Within r2SCAN meta-GGA, As1 K1 Mn2 S1 [Cmcm] is found to have a maximum on-site magnetic moment of 3.91 Bohr magnetons, a saturation magnetic polarisation Js of 0.00 T and an energetic preference for ferromagnetism over the lowest-lying alternative ordering of -492.9 meV per magnetic atom.

Within r2SCAN+U, Cr5 F13 [P21/m] is found to have a maximum on-site magnetic moment of 2.85 Bohr magnetons, a saturation magnetic polarisation Js of 0.00 T and an energetic preference for ferromagnetism over the lowest-lying alternative ordering of -81 meV per magnetic atom.

Within r2SCAN+U, Ac1 O6 Rb1 V2 [P4/mmm] is found to have a maximum on-site magnetic moment of 0.70 Bohr magnetons, a saturation magnetic polarisation Js of 0.00 T and an energetic preference for ferromagnetism over the lowest-lying alternative ordering of -22.2 meV per magnetic atom.

Within r2SCAN meta-GGA, AgTiF6 [C2] (remark: the magnetic order is undecided) is found to have a maximum on-site magnetic moment of 0.52 Bohr magnetons, a saturation magnetic polarisation Js of 0.10 T and an energetic preference for ferromagnetism over the lowest-lying alternative ordering of 0.0 meV per magnetic atom.

F5 K9 P4 V2 [I4mm] was studied in r2SCAN meta-GGA (remark: the magnetic order is undecided), where its maximum on-site magnetic moment equals 1.14 Bohr magnetons, its saturation magnetic polarisation Js equals 0.05 T and its energetic preference for ferromagnetism over the lowest-lying alternative ordering equals 0.0 meV per magnetic atom.

Within DFT (PBE), Co5 H3 [C2/m] is found to have a maximum on-site magnetic moment of 1.42 Bohr magnetons, a saturation magnetic polarisation Js of 1.31 T, an absolute DOS spin polarization at EF of 60 % and an energetic preference for ferromagnetism over the lowest-lying alternative ordering of 102 meV per magnetic atom.

F5 Ga1 Mn1 [C2/c] was studied in r2SCAN+U+rVV10, where its maximum on-site magnetic moment equals 4.19 Bohr magnetons, its saturation magnetic polarisation Js equals 0.00 T and its energetic preference for ferromagnetism over the lowest-lying alternative ordering equals -3 meV per magnetic atom.

Within r2SCAN+rVV10, Cr1 H1 O2 [Pa-3] is found to have a maximum on-site magnetic moment of 2.50 Bohr magnetons, a saturation magnetic polarisation Js of 1.19 T and an energetic preference for ferromagnetism over the lowest-lying alternative ordering of 4 meV per magnetic atom.

Measurements on Ca2FeO3Cl (P4/nmm) find an ordered moment of 3.89 μB (for Fe, 4 K, neutron powder diffraction). Ca2FeO3Cl [P4/nmm] was studied in r2SCAN+U, where its maximum on-site magnetic moment equals 3.77 Bohr magnetons, its saturation magnetic polarisation Js equals 0.00 T and its energetic preference for ferromagnetism over the lowest-lying alternative ordering equals -223 meV per magnetic atom.

Within r2SCAN+rVV10, Ni2 Te1 [Cmcm] (remark: the magnetic order is undecided) is found to have a maximum on-site magnetic moment of 0.53 Bohr magnetons, a saturation magnetic polarisation Js of 0.00 T, an absolute DOS spin polarization at EF of 0.0 % and an energetic preference for ferromagnetism over the lowest-lying alternative ordering of -1.3 meV per magnetic atom.

Within r2SCAN+U, MgV2F6 [P-31m] is found to have a maximum on-site magnetic moment of 2.25 Bohr magnetons, a saturation magnetic polarisation Js of 0.00 T and an energetic preference for ferromagnetism over the lowest-lying alternative ordering of -100.5 meV per magnetic atom.

Within r2SCAN+rVV10, FeCr(BO3)2 [R32] is found to have a maximum on-site magnetic moment of 3.93 Bohr magnetons, a saturation magnetic polarisation Js of 0.00 T and an energetic preference for ferromagnetism over the lowest-lying alternative ordering of -95 meV per magnetic atom.

Cr1 Mn3 O8 Rb1 [R3m] was studied in r2SCAN+rVV10, where its maximum on-site magnetic moment equals 2.56 Bohr magnetons, its saturation magnetic polarisation Js equals 0.00 T and its energetic preference for ferromagnetism over the lowest-lying alternative ordering equals -4 meV per magnetic atom.

Fe2 Pd1 Pt1 [P4/mmm] was studied in r2SCAN meta-GGA, where its maximum on-site magnetic moment equals 3.28 Bohr magnetons, its saturation magnetic polarisation Js equals 1.50 T, its absolute DOS spin polarization at EF equals 63 % and its energetic preference for ferromagnetism over the lowest-lying alternative ordering equals 59 meV per magnetic atom.

Within DFT (PBE), Fe1 Ga6 Y2 [Fm-3m] is found to have a maximum on-site magnetic moment of 1.68 Bohr magnetons, a saturation magnetic polarisation Js of 0.12 T, an absolute DOS spin polarization at EF of 49 % and an energetic preference for ferromagnetism over the lowest-lying alternative ordering of 16 meV per magnetic atom.

B1 C1 Gd2 Ru6 [Fm-3m] was studied in r2SCAN meta-GGA, where its maximum on-site magnetic moment equals 7.03 Bohr magnetons, its saturation magnetic polarisation Js equals 1.13 T, its absolute DOS spin polarization at EF equals 5 % and its energetic preference for ferromagnetism over the lowest-lying alternative ordering equals 4 meV per magnetic atom.

Within r2SCAN meta-GGA, Ca1 Mn3 O6 [R3] is found to have a maximum on-site magnetic moment of 3.88 Bohr magnetons and a saturation magnetic polarisation Js of 0.55 T.

Al1 B4 Mn1 [P6/mmm] was studied in r2SCAN meta-GGA, where its maximum on-site magnetic moment equals 3.38 Bohr magnetons, its saturation magnetic polarisation Js equals 0.00 T, its absolute DOS spin polarization at EF equals 0.0 % and its energetic preference for ferromagnetism over the lowest-lying alternative ordering equals -41.9 meV per magnetic atom.

Bi1 Mn2 O6 P1 [Cmcm] was studied in r2SCAN+U, where its maximum on-site magnetic moment equals 4.13 Bohr magnetons, its saturation magnetic polarisation Js equals 0.00 T and its energetic preference for ferromagnetism over the lowest-lying alternative ordering equals -15.8 meV per magnetic atom.

Within r2SCAN meta-GGA, Y2MnFe3 [R-3m] is found to have a maximum on-site magnetic moment of 3.36 Bohr magnetons, a saturation magnetic polarisation Js of 0.00 T, an absolute DOS spin polarization at EF of 0.0 % and an energetic preference for ferromagnetism over the lowest-lying alternative ordering of -27 meV per magnetic atom.

Bi1 Cu1 F6 [P21/c] was studied in r2SCAN meta-GGA, where its maximum on-site magnetic moment equals 1.17 Bohr magnetons, its saturation magnetic polarisation Js equals 0.00 T and its energetic preference for ferromagnetism over the lowest-lying alternative ordering equals -48.8 meV per magnetic atom.

Within r2SCAN meta-GGA, Cd2 Co15 Lu2 [R-3m] is found to have a maximum on-site magnetic moment of 1.88 Bohr magnetons, a saturation magnetic polarisation Js of 1.13 T, an absolute DOS spin polarization at EF of 54 % and an energetic preference for ferromagnetism over the lowest-lying alternative ordering of 117 meV per magnetic atom.

Ba1 Mn1 O4 [I41/a] was studied in r2SCAN+U, where its maximum on-site magnetic moment equals 0.84 Bohr magnetons, its saturation magnetic polarisation Js equals 0.13 T, its absolute DOS spin polarization at EF equals 100 % and its energetic preference for ferromagnetism over the lowest-lying alternative ordering equals 1 meV per magnetic atom.

Sc3Pb [Pm-3m] was studied in DFT (PBE), where its maximum on-site magnetic moment equals 0.54 Bohr magnetons, its saturation magnetic polarisation Js equals 0.27 T, its absolute DOS spin polarization at EF equals 26 % and its energetic preference for ferromagnetism over the lowest-lying alternative ordering equals 26 meV per magnetic atom.

Co2 Pd1 Pt1 [I-4] was studied in r2SCAN meta-GGA, where its maximum on-site magnetic moment equals 2.15 Bohr magnetons, its saturation magnetic polarisation Js equals 1.01 T, its absolute DOS spin polarization at EF equals 66 % and its energetic preference for ferromagnetism over the lowest-lying alternative ordering equals 78 meV per magnetic atom.

CsRu(PO4)2 [P-3] was studied in r2SCAN meta-GGA, where its maximum on-site magnetic moment equals 1.49 Bohr magnetons, its saturation magnetic polarisation Js equals 0.00 T and its energetic preference for ferromagnetism over the lowest-lying alternative ordering equals -32.9 meV per magnetic atom.

Fe1 Li3 N2 [Pm] was studied in r2SCAN meta-GGA, where its maximum on-site magnetic moment equals 3.27 Bohr magnetons, its saturation magnetic polarisation Js equals 0.00 T and its energetic preference for ferromagnetism over the lowest-lying alternative ordering equals -469.1 meV per magnetic atom.

Within r2SCAN meta-GGA, CrV3AsSe3 [P3m1] is found to have a maximum on-site magnetic moment of 2.89 Bohr magnetons, a saturation magnetic polarisation Js of 0.00 T and an energetic preference for ferromagnetism over the lowest-lying alternative ordering of -170.3 meV per magnetic atom.

Pa1 Te8 U1 [P4/mcc] was studied in r2SCAN meta-GGA (remark: the magnetic order is undecided), where its maximum on-site magnetic moment equals 2.30 Bohr magnetons, its saturation magnetic polarisation Js equals 0.00 T, its absolute DOS spin polarization at EF equals 0.0 % and its energetic preference for ferromagnetism over the lowest-lying alternative ordering equals -2 meV per magnetic atom.

Cs5 Gd1 S4 [I222] was studied in DFT (PBE), where its maximum on-site magnetic moment equals 6.91 Bohr magnetons, its saturation magnetic polarisation Js equals 0.18 T and its energetic preference for ferromagnetism over the lowest-lying alternative ordering equals 0.0 meV per magnetic atom.

Cl3 Fe1 O1 Pd1 [P21/m] was studied in HSE06 hybrid DFT, where its maximum on-site magnetic moment equals 3.95 Bohr magnetons and its saturation magnetic polarisation Js equals 0.00 T.

Within r2SCAN+U+rVV10, As1 Ca2 Cl5 Mn2 [P-3m1] is found to have a maximum on-site magnetic moment of 4.21 Bohr magnetons and a saturation magnetic polarisation Js of 0.00 T.